Simulation summary

Task: estimate the PBE+D3(BJ) result for ordered MoS0.5SeTe0.5 in No. 156 (+1.5% biaxial strain in the (0001) plane) (remark: without LO-TO splitting).
Answer: maximum zone-center phonon frequency (no LO-TO splitting) 410 cm-1

Task: estimate the PBE result for BaSrHfPbO6 in Pmm2 (remark: without LO-TO splitting).
Answer: maximum zone-center phonon frequency (no LO-TO splitting) 731 cm-1

Task: estimate the r2SCAN result for BaNbO3 in No. 221 (at 20 GPa) (remark: without LO-TO splitting).
Answer: maximum zone-center phonon frequency (no LO-TO splitting) 656 cm-1

Q: What does optB88-vdW give for MoSeTe in No. 187 (remark: without LO-TO splitting)?
A: The maximum zone-center phonon frequency (no LO-TO splitting) is 319 cm-1.

Q: What does SevenNet-0 (machine-learned potential) give for cubic TiS2 in No. 227 (remark: without LO-TO splitting)?
A: The maximum zone-center phonon frequency (no LO-TO splitting) is 345 cm-1.

Q: What does GFN1-xTB (tight binding) give for HfTi6N7 in No. 139 (remark: without LO-TO splitting)?
A: The maximum zone-center phonon frequency (no LO-TO splitting) is 469 cm-1.

Task: estimate the vdW-DF-cx result for fluorite-type MgF2 (remark: without LO-TO splitting).
Answer: maximum zone-center phonon frequency (no LO-TO splitting) 395 cm-1
In the lab, MgF2 (rutile, P42/mnm) shows a highest zone-centre phonon of 511.2 cm⁻¹ (single crystal, 300 K, Raman spectroscopy).

Q: What does PBEsol give for NaAgClBr in No. 160 (remark: without LO-TO splitting)?
A: The maximum zone-center phonon frequency (no LO-TO splitting) is 168 cm-1.

Task: estimate the PBEsol result for WNb3 in No. 123 (-0.8% biaxial strain in the (100) plane) (remark: without LO-TO splitting).
Answer: maximum zone-center phonon frequency (no LO-TO splitting) 247 cm-1

Task: estimate the PBE result for ordered Sc0.5Al0.5N in No. 156 (remark: without LO-TO splitting).
Answer: maximum zone-center phonon frequency (no LO-TO splitting) 656 cm-1

Q: What does PBEsol give for CSi3O8 in No. 12 (remark: without LO-TO splitting)?
A: The maximum zone-center phonon frequency (no LO-TO splitting) is 975 cm-1.

Task: estimate the AM05 result for ordered Ge0.125Si0.875 in No. 25 (+1.5% shear strain between [100] and [010]) (remark: without LO-TO splitting).
Answer: maximum zone-center phonon frequency (no LO-TO splitting) 502 cm-1